DFT results

Formula, Space group, System, Method, Remark, E_form [eV per atom], experimental value
Co3IrGa12, Amm2, -, revPBE, -, -0.24, -
monoclinic Al2B3As2P3, Cm, -, PET-MAD-S 1.6+D3(BJ) (machine-learned potential), -, -0.25, -
monoclinic Cd2ZnO3, C2/m, -, PBEsol, -, -1.14, -
monoclinic HfZr5N6O3, Cm, -, PBEsol, doubtful, -2.23, -
orthorhombic Ni2CuAl, Pmm2, -, PBEsol, -, -0.27, "Ni2CuAl (alloy, Pm-3m): formation enthalpy -155.6 kJ/mol (high-temperature direct reaction calorimetry)"
monoclinic TaV2Nb3C6, C2/m, -, PET-OMAD-S (machine-learned potential), -, -0.57, -
CsKBa4As2Br4, Imm2, -, PET-OMat-S (machine-learned potential), -, -1.65, -
orthorhombic tridymite (silicon dioxide), C222_1, -, r2SCAN, -, -3.01, "SiO2 (phase not stated): formation enthalpy -217.7 kcal/mol (298 K, crystalline)"
rhombohedral Ga6As5Sb, R3, -, PET-OMAD-S (machine-learned potential), -, -0.27, -
orthorhombic AlMo, Cmmm, -, PET-OMAD-S (machine-learned potential), -, -0.12, -
orthorhombic Na9Sb2P, Immm, -, r2SCAN, doubtful: it includes the strain energy of another functional's geometry, -0.51, -
rhombohedral Mg2TiGeO6, R3, -, revPBE, doubtful: it includes the strain energy of another functional's geometry, -2.35, -
MnP-type molybdenum monoarsenide, Pnma, -, PET-OMat-S (machine-learned potential), -, -0.24, -
orthorhombic TiMoSi, Ima2, -, PET-MAD-S 1.6 (machine-learned potential), -, -0.60, -
monoclinic molybdenum sulfoselenide, C2/m, "two-dimensional crystal, 1 monolayer", r2SCAN+D3(BJ), -, -0.82, -
La3LuO6, R-3, -, revPBE, doubtful: it includes the strain energy of another functional's geometry, -3.36, -